How well do first-principles methods describe Rb2Te3 (Pnma)?

Volume. Calculations give 42.36 Å³/atom with HSE06, 39.97 Å³/atom with r2SCAN+rVV10, 39.54 Å³/atom with HSEsol and 41.87 Å³/atom with r²SCAN. Experiment gives 40.83 Å³/atom (diffraction).